First-principles data

| Compound | Space group | Case | Theory | Remark | Result | observed |
|---|---|---|---|---|---|---|
| n = 2 Ruddlesden–Popper Sr₃Ti₂O₇ | - | +0.8% biaxial strain in the (001) plane | rigid-ion Morse (force field) | - | atomic volume 13.2 Å^3/atom | unstrained Sr3Ti2O7 (I4/mmm): volume 12.92 Å³/atom (diffraction) |
| AgIn₂NiBiSb | C2 | - | HSE | without LO-TO splitting | highest-frequency Γ mode without LO–TO splitting 155 1/cm | - |
| SrSn₄Se₂S₃ | Imm2 | - | vdW-DF2 | - | conduction-band effective mass 0.24 m0 | - |
| KTlCu2Br4 | I222 | - | HSE | - | calculated bandgap 3.79 eV | - |
| Ga₄AlP₃As₂ | R3m | - | PET-MAD-S 1.6 (machine-learned potential) | - | lowest q = 0 optical phonon frequency ν_opt (minus sign if imaginary) 48.06 1/cm; isotropic average of the lattice thermal conductivity tensor at 300 K 28.62 W/mK; 300 K lattice thermal conductivity (LTC) transverse to the c axis 33.65 W/mK; κL along the c axis at 300 K 18.56 W/mK; κl,avg (300 K, no isotope scattering) 29.19 W/mK | - |
| MgZnPoTe | Cc | - | r²SCAN | - | static dielectric constant 9.9 | - |
| Au₃ZnAl₂ | P4/mmm | on the lattice of Ni3ZnAl2 | r²SCAN | - | ρ0λ along c 9.784 10⁻¹⁶ Ω m² | - |
| FePt₂Ni | P4/mmm | - | r²SCAN | - | magnetic moment per atom 1.30 μ_B/atom | - |